First-principles data

Calculations on In₃N₅Y₂ (space group P2₁) with HSE06 hybrid DFT yield a calculated band gap of 2.23 eV.
Calculations on Li5Nd4LuSe2S8 (space group P1) with HSE06 hybrid DFT (remark: 4f levels left out) yield a calculated band gap of 3.25 eV.
Calculations on Li2InAlS4 (space group Pc) with HSE06 hybrid DFT yield a calculated band gap of 4.06 eV.
Calculations on KNbSe₆W₂ (space group P6̄2m) with HSE06 hybrid DFT yield a calculated band gap of 1.59 eV.
With r²SCAN+U+rVV10, we obtain for FeO₄Sr₂ (space group Cmce) a calculated band gap of 0.40 eV.
Calculations on AlCrF₆Tl₂ (space group I4/mmm) with r²SCANh yield a calculated band gap of 1.37 eV.
With r2SCAN meta-GGA, we obtain for LuPS (space group P4/nmm) a calculated band gap of 0.00 eV.
Calculations on ordered AgTe₀.₅S₀.₅ (space group P2₁/c) with GGA-PBE yield a calculated band gap of 0.71 eV.
With r²SCAN+U+rVV10, we obtain for Cl₃RbTi (space group C2/m) a calculated band gap of 2.00 eV.
With DD-r²SCANH with spin-orbit coupling, we obtain for KSbS2 (space group C2/c) a calculated band gap of 2.76 eV. Experiment gives KSbS2 (C2/c) a band gap of 1.67 eV (polycrystal, 300 K, database entry flagged as not calculated).
Calculations on RbAlSe2 (space group I-42d) with r²SCAN+rVV10 yield a calculated band gap of 3.32 eV.
With HSE06 hybrid DFT, we obtain for BaNb₂O₆ (space group Pbam) a calculated band gap of 4.13 eV. Measurements on BaNb2O6 (C2221) find a band gap of 3.77 eV (powder, diffuse reflectance).
Calculations on YbCuBi (space group P63/mmc) with HSE06 hybrid DFT yield a calculated band gap of 0.00 eV.
Calculations on AlAs₂FeO₈ (space group Pmmm) with r²SCAN+U yield a calculated band gap of 1.92 eV.
With HSE06 hybrid DFT, we obtain for B₅PS₄ (space group P3m1) a calculated band gap of 1.93 eV.
Calculations on AuCu₃O₁₂Sc₄ (space group Pm) with r2SCAN meta-GGA yield a calculated band gap of 1.13 eV.
With HSE06 hybrid DFT, we obtain for AcClS (space group P4/nmm) a calculated band gap of 4.11 eV.
Calculations on MnPtAs (space group F-43m) with r2SCAN meta-GGA yield a calculated band gap of 0.00 eV.
With r2SCAN meta-GGA, we obtain for CaMo₂O₇ (space group P1̄) a calculated band gap of 3.42 eV.
With r2SCAN meta-GGA, we obtain for BaAlO(BO3) (space group P212121) a calculated band gap of 4.81 eV.
With GW (G₀W₀@r²SCAN), we obtain for Ag₂AsO₆V (space group P1̄) a calculated band gap of 3.14 eV.
With HSE06 hybrid DFT, we obtain for CaCu₂S₂ (space group P3̄m1) a calculated band gap of 1.49 eV.
With HSE06 hybrid DFT, we obtain for Rb2KLuBr6 (space group P21/c) a calculated band gap of 5.89 eV.
Calculations on AlBaN₃Si (space group Cc) with r2SCAN meta-GGA yield a calculated band gap of 3.42 eV.
With GGA-PBE, we obtain for PrPt2Be (space group P6222) (no spin) (remark: 4f levels left out) a calculated band gap of 0.00 eV.
With r2SCAN meta-GGA, we obtain for ordered W₀.₇₅Mo₀.₂₅O₂ (space group P1) (treated as non-magnetic) a calculated band gap of 0.00 eV.
With HSE06 hybrid DFT, we obtain for K2GeO2F2 (space group I4/mmm) a calculated band gap of 2.36 eV.
With HSE06 hybrid DFT, we obtain for LiLu₂O₆Sb (space group P1) a calculated band gap of 5.25 eV.
With r2SCAN meta-GGA, we obtain for MgZnS2 (space group Pna21) a calculated band gap of 3.49 eV.
With LAK, we obtain for Li3P (space group R3m) a calculated band gap of 1.82 eV.
With r2SCAN meta-GGA, we obtain for Bi₂BrGdO₄ (space group P4/mmm) a calculated band gap of 1.76 eV.
With HSE06 hybrid DFT, we obtain for K₂MgS₄Si (space group I4̄) a calculated band gap of 4.64 eV.